DFT results

Q: What does SevenNet-l3i5 (machine-learned potential) give for Cu3 Si2 in R-3m, No. 166?
A: The lowest optical-branch frequency at the BZ center (negative for an imaginary mode) is 73.71 1/cm.

Q: What does PBEsol give for Hg5 S4 Se1 in Imm2, No. 44?
A: The lowest optical-branch frequency at the BZ center (negative for an imaginary mode) is 20.63 1/cm, the orientation-averaged phonon thermal conductivity at room temperature is 1.031 W/m-K and the isotropic average of the lattice thermal conductivity tensor at room temperature in the absence of isotopic disorder is 1.033 W/m-K.

Task: estimate the HLE17 result for Bi2OS2 in P4/nmm (+3% biaxial strain in the (110) plane).
Answer: calculated electronic band gap 1.39 eV
Experiment gives Bi2OS2 (P4/nmm) an optical gap of 0.99 eV (from a Tauc plot that assumes a direct transition, at an unstated temperature, by diffuse reflectance, on a powder).

Task: estimate the PBEsol result for Li2AgPSe3S in Cm.
Answer: longitudinal sound velocity vl (polycrystalline) 3.509 km s⁻¹, polycrystalline transverse sound velocity 1.640 km s⁻¹ and Debye temperature from elastic constants 197.4 K

Task: estimate the r2SCAN result for Ge2 La1 Ni1 Si1 in I4mm, No. 107.
Answer: phonon-limited in-plane resistivity ρab at room temperature 10.37 uOhm cm, phonon contribution to the c-axis resistivity at room temperature 36.27 uOhm cm, dimensionless electron–phonon coupling λel-ph 0.262 and electronic mean free path at room temperature 14.63 nm

Task: estimate the AM05 result for Co1 Cu1 Hf1 Si2 in I-4m2, No. 119.
Answer: calculated electronic band gap 0.00 eV

Q: What does AM05 give for α-Li2O (remark: without LO-TO splitting)?
A: The ω_max(Γ) is 528 1/cm.
As measured, Li2O (Fm-3m) has a highest zone-centre phonon of 520 cm⁻¹ (antifluorite, powder, Raman spectroscopy).

Task: estimate the r2SCAN result for MgZn2S2Se in I-4m2 (+2.25% shear strain between [110] and [001]).
Answer: avg. NN distance rNN 2.383 Å, distance from zinc to the closest atom in its first coordination shell 2.358 Å and longest Zn bond length in the first coordination shell 2.444 Å

Q: What does PBEsol give for Pt1 Si2 in Fm-3m, No. 225?
A: The dimensionless electron–phonon coupling λel-ph is 0.489 and the electronic mean free path at room temperature is 8.250 nm.

Q: What does PET-OMat-S (machine-learned potential) give for Hf1 Ir1 Si2 in Pmn2_1, No. 31?
A: The lowest optical-branch frequency at the BZ center (negative for an imaginary mode) is 82.03 1/cm.

Q: What does PBEsol give for Ge1 In1 Te2 in R-3m, No. 166 (uniaxial strain ε = -1% along [1-100])?
A: The near-Fermi-level density of states (DOS, window half-width ≈ 0.2 eV) is 0.407 states/eV per atom, the average electron speed at the Fermi level is 7.518 10⁵ m/s, the total energy per atom referenced to zero strain is 0.370 meV atom⁻¹ and the σ (uniaxial, tension positive) is -0.454 GPa.

Q: What does r2SCAN give for Au1 Ga2 La1 in R-3m, No. 166 ((0001) biaxial strain, ε = +1.5%) (remark: without LO-TO splitting)?
A: The ω_max(Γ) is 166 1/cm.

Q: What does PBEsol give for Na2SiSO6 in R3?
A: The C33 is 157.2 GPa, the C44 is 40.74 GPa, the Voigt-Reuss-Hill Poisson ratio ν_VRH is 0.245, the longitudinal sound velocity vl (polycrystalline) is 7.810 km s⁻¹, the polycrystalline transverse sound velocity is 4.536 km s⁻¹ and the Debye temperature from elastic constants is 699.2 K.

Q: What does r2SCAN give for Hf1 Ru3 Ta2 in P4/mmm, No. 123 (using the HfZr2Ru3 cell parameters)?
A: The near-Fermi-level density of states (DOS, window half-width ≈ 0.2 eV) is 1.223 states/eV per atom, the directionally averaged bare plasma frequency is 4.361 eV, the intraband plasma frequency ωp (E ∥ ab) is 4.790 eV, the free-carrier plasma energy in the c direction is 3.342 eV, the ρ0λ averaged over transport directions is 9.667 10⁻¹⁶ Ω m² and the product of resistivity and electron mean free path in the ab plane is 7.959 10⁻¹⁶ Ω m².

Task: estimate the PET-OMat-S (machine-learned potential) result for CdO in Fm-3m (-1.6% uniaxial strain along [001]).
Answer: lowest optical-branch frequency at the BZ center (negative for an imaginary mode) 214.8 1/cm

Q: What does optB88-vdW give for Ag1 Br4 Li1 Zn1 in I-4, No. 82?
A: The formation energy is -1.19 eV/atom.

Q: What does HSE06+D3 give for Br2 Ga1 I1 in P-1, No. 2?
A: The lattice parameter a is 7.072 Å, the unit cell dimension b is 7.316 Å, the cell length c is 7.769 Å, the theoretical density is 3.823 g/cm^3, the avg. NN distance rNN is 2.371 Å and the distance from gallium to the closest atom in its first coordination shell is 2.276 Å.

Task: estimate the r2SCAN+D3(BJ) result for F2 O1 Se1 in P2_1/m, No. 11 (under an applied pressure of 3 GPa).
Answer: lowest optical-branch frequency at the BZ center (negative for an imaginary mode) 83.82 1/cm

Q: What does SCAN+rVV10 give for Ag1 K5 O2 S1 in P4/mmm, No. 123?
A: The average volume per atom is 27.0 Å3/atom.

Task: estimate the HSE06 result for Ag1 Ga1 Se4 Zn2 in I-42m, No. 121 (uniaxial strain ε = +2.4% along [110]).
Answer: average strain perpendicular to the loading direction -0.766 %

Q: What does MS0 give for Ag1 Hg2 In1 Se1 Te3 in Cm, No. 8?
A: The ΔH_mix relative to AgHg2InSe4 (I-42m) and AgHg2InTe4 (I-42m) is 4.975 meV atom⁻¹.

Q: What does OFR2 give for Bi1 Mn1 Ru2 in Fm-3m, No. 225 (using the MnRu2Sb cell parameters)?
A: The net magnetic moment μ is 1.01 μB/atom.

Q: What does PBEsol give for Ag1 As2 In3 Se2 in P-4m2, No. 115?
A: The arithmetic mean of the Voigt and Reuss shear moduli is 19.17 GPa, the VRH Young's modulus is 51.48 GPa, the C11 is 87.53 GPa, the C12 is 31.13 GPa, the C13 is 46.11 GPa and the C33 is 70.51 GPa.

Q: What does PBEsol give for Pt7Ag in Fm-3m?
A: The lowest optical-branch frequency at the BZ center (negative for an imaginary mode) is 90.36 1/cm.

Task: estimate the HSE06 result for Mg1 Se7 Y4 in Cm, No. 8 (uniaxial strain ε = +1% along [010]).
Answer: calculated Eg (direct) 1.942 eV

Task: estimate the PBEsol result for YMo2Al4 in I4/mmm.
Answer: bulk modulus B 140 GPa

Q: What does BEEF-vdW give for C4 Hf2 Mo1 Zr1 in Pmmm, No. 47?
A: The formation energy is -0.70 eV/atom.

Q: What does WC give for As1 Ni6 Si1 in P4/mmm, No. 123 (using the Ni6SiSb cell parameters) (remark: doubtful: the average over energy may be far from the value at the Fermi level itself, and can even change the other way)?
A: The near-Fermi-level density of states (DOS, window half-width ≈ 0.2 eV) is 0.688 states/eV per atom.

Task: estimate the r2SCAN result for Ag3 Se2 Ta1 Te2 in Cmm2, No. 35.
Answer: average volume per atom 31.7 Å3/atom

Q: What does r2SCAN give for Br1 Cl3 Cs1 Li2 Rb1 in Cm, No. 8 (remark: without LO-TO splitting)?
A: The ω_max(Γ) is 361 1/cm.

Q: What does SevenNet-0 (machine-learned potential) give for Ge2 Ti1 in I4/mmm, No. 139 (using the WGe2 cell parameters)?
A: The lowest optical-branch frequency at the BZ center (negative for an imaginary mode) is 117.2 1/cm.

Q: What does r2SCAN give for Mg2 O7 V2 in C2/m, No. 12 ((100) biaxial strain, ε = -0.5%)?
A: The lowest optical-branch frequency at the BZ center (negative for an imaginary mode) is 67.44 1/cm, the ε∞ (isotropic average) is 4.047 and the static refractive index n(0) averaged over directions is 2.012.